Calculated properties

PBEsol predicts that alpha-NaVO<sub>3</sub> (C2/c) has a calculated band-gap energy of 3.25 eV. In experiments on NaVO3 (C2/c), the band gap is 3.1 eV (powder, 295 K, diffuse reflectance).

PET-OMAD-S (machine-learned potential) gives tetragonal YPt<sub>3</sub>P (I4mm) a formation energy of -1.01 eV/atom.

r²SCAN+D3(BJ)-ATM gives the (001) surface of Ba2In2O5 (C2/m) (5.9 Å film) a CBM depth below vacuum of 3.41 eV.

PBEsol predicts that neutral antisite Pt on the Sn sublattice (Pt<sub>Sn</sub>) in tetragonal Pt<sub>4</sub>GaSn (P4/mmm) (simulation box of 24 atoms) has a density of electronic states g(E) within roughly 0.4 eV on either side of the Fermi level of 0.510 states/eV per atom.

r²SCAN gives Ir substituting for Pt in a sheet of PtSe4 (1 in 4) a cell parameter a of 5.000 angstrom, a lattice constant b of 6.890 angstrom, a distance between the outermost atomic planes of 3.816 angstrom, a mean dopant–neighbour distance over the 6 closest atoms of 2.487 angstrom and a ΔA<sub>atom</sub>/A<sub>atom</sub> of -1.238 %.

vdW-DF2 gives tetragonal Co<sub>4</sub>Pt<sub>3</sub>Pd (P4/mmm) a density of electronic states g(E) within roughly 0.4 eV on either side of the Fermi level of 1.154 states/eV per atom, a spin polarisation near the Fermi level of -63.58 % and a maximum local spin moment of 1.831 Bohr magnetons.

HSE06 gives a (100)-oriented surface of orthorhombic LuCuO<sub>3</sub> (Pnma) (9.1 Å thin film) an average nearest-neighbor distance of 1.892 angstrom, a film thickness t from the outermost nuclear positions of 7.896 angstrom and a smallest interatomic separation of 1.798 angstrom.

r²SCAN+D3(BJ) predicts that HfZr2Se3TeS2 (Cm) has a mean atomic volume of 25.6 Å³ per atom.

HSE12 predicts that a (001)-oriented surface of cubic CrAsSe (P2<sub>1</sub>3) (12.1 Å thin film) (remark: doubtful: the run may have ended in a false, metastable or unconverged electronic or spin state) has a CBM depth below vacuum of 4.20 eV.

PBEsol predicts that orthorhombic CsAlSe<sub>2</sub> (Ama2) (remark: doubtful) has a reciprocal of the direction-averaged inverse hole effective mass of 1.833 m_e.

r²SCAN+rVV10 predicts that a neutral Al vacancy (next to 8 Al, 3 Nb and 1 W) in TiNb2WAl12 (Cmm2) (48-atom cell) has a density of electronic states g(E) within roughly 0.4 eV on either side of the Fermi level of 0.264 states/eV per atom.

mBEEF predicts that a (100)-oriented surface of tetragonal Hg<sub>2</sub>ZnSTe<sub>2</sub> (I-4m2) (4.3 Å thin film) has a calculated band-gap energy of 1.14 eV.

r²SCAN gives Co replacing Cu (Co<sub>Cu</sub>) (site 1 of 2) in enargite-type Cu<sub>3</sub>SbS<sub>4</sub> (1/12 substitution) a substitution energy of 0.47 eV.

optPBE-vdW gives the (110) surface of Ag2Cu3F8 (C2/m) (15.3 Å film) (remark: doubtful: the cells may differ in a second way, such as a distortion that only some of them made, so their differences needn't come from the stated change) a CBM depth below vacuum of 6.44 eV.

r²SCAN gives the (010) surface of TlCdSb (Pnma) (9.9 Å film) a calculated band-gap energy of 0.61 eV.

PBEsol predicts that monoclinic Sc<sub>8</sub>Se<sub>3</sub>S<sub>3</sub> (C2/m) has a density of electronic states g(E) within roughly 0.4 eV on either side of the Fermi level of 0.537 states/eV per atom and an energy of mixing ΔE<sub>mix</sub> (reference states: Sc<sub>4</sub>S<sub>3</sub> and Sc<sub>4</sub>Se<sub>3</sub>, both in space group Cmmm) of 13.23 meV per atom.

r²SCAN gives a neutral C vacancy defect (Vac<sub>C</sub>) (next to 4 Si) in triclinic Sn<sub>3</sub>Si<sub>5</sub>C<sub>2</sub>Ge<sub>6</sub> (P1) (simulation box of 32 atoms) a calculated E<sub>LUMO</sub> − E<sub>HOMO</sub> of 0.000 eV.

PET-OMat-S (machine-learned potential) predicts that hexagonal Sc<sub>6</sub>Zr<sub>2</sub>Ag (P-62m) has a frequency of the lowest Γ-point optical mode (negative values denote imaginary frequencies) of 70.51 cm⁻¹.

PBEsol predicts that monoclinic VIr (C2/m) has a density of electronic states g(E) within roughly 0.4 eV on either side of the Fermi level of 1.073 states/eV per atom.

PBEsol gives hexagonal La<sub>3</sub>HfBi<sub>5</sub> (P6<sub>3</sub>/mcm) a density of electronic states g(E) within roughly 0.4 eV on either side of the Fermi level of 0.395 states/eV per atom.

PBEsol gives monoclinic Hg<sub>2</sub>Al<sub>3</sub>GaSe<sub>4</sub>Te<sub>4</sub> (C2) a mean atomic volume of 28.5 Å³ per atom.

PBEsol+SOC predicts that a neutral S-on-Se antisite (site 2 of 3) in Ge6SSe3Te2 (P3m1) (36-atom cell, from the pure elements) (remark: doubtful: it includes the strain energy of another functional's geometry) has an energy of formation of 0.06 eV.

rev-vdW-DF2 gives monoclinic Sr<sub>2</sub>SI<sub>2</sub> (C2/m) a mean atomic volume of 36.7 Å³ per atom.

HSE06 gives the (100) surface of Zr2Rh2In (P4/mbm) (7.5 Å film) a density of electronic states g(E) within roughly 0.2 eV on either side of the Fermi level of 0.452 states/eV per atom.

HSE06@PBE predicts that the (11-20) surface of Li2S (P63/mmc) (9.7 Å film) has an ionization potential of 5.76 eV.

r²SCAN predicts that a neutral In vacancy defect (Vac<sub>In</sub>) (site 8 of 8) in monoclinic In<sub>8</sub>P<sub>3</sub>As<sub>2</sub>Sb<sub>3</sub> (Cm) (48-atom simulation cell, with respect to the elemental phases) (remark: doubtful: it includes the strain energy of another functional's geometry) has an energy of formation of 3.60 eV.

PET-OMAD-S (machine-learned potential) predicts that a neutral P vacancy defect (Vac<sub>P</sub>) in tetragonal BaZn<sub>2</sub>GaP (I4mm) (25-atom simulation cell, with respect to the elemental phases) has an energy of formation of 1.99 eV.

PBEsol gives a neutral Al vacancy defect (Vac<sub>Al</sub>) in L21 TiFe<sub>2</sub>Al (simulation box of 32 atoms) a density of electronic states g(E) within roughly 0.4 eV on either side of the Fermi level of 0.839 states/eV per atom, a spin polarisation near the Fermi level of -54.27 %, a total spin magnetic moment of the cell of 10.47 Bohr magnetons and a maximum local spin moment of 1.347 Bohr magnetons.

PBEsol predicts that tetragonal Co<sub>6</sub>HfZr<sub>2</sub>Si<sub>6</sub> (I4/mmm) has a formation energy of -0.87 eV/atom.

r²SCAN+D3(BJ) predicts that rhombohedral Ca<sub>2</sub>LaN<sub>2</sub> (R-3m) has a cell parameter a of 3.658 angstrom and a c of 28.30 angstrom.

vdW-DF3-opt1 gives the (110) surface of MgAu7Al2 (I4/mmm) (8.5 Å film) (remark: doubtful: it includes the strain energy of another functional's geometry) a surface formation energy of 1.10 J/m^2.

HSE12+SOC gives a neutral Ge vacancy defect (Vac<sub>Ge</sub>) (site 1 of 2) in tetragonal La<sub>8</sub>Ge<sub>5</sub>Bi (I-4) (simulation box of 28 atoms) a density of electronic states g(E) within roughly 0.4 eV on either side of the Fermi level of 0.619 states/eV per atom.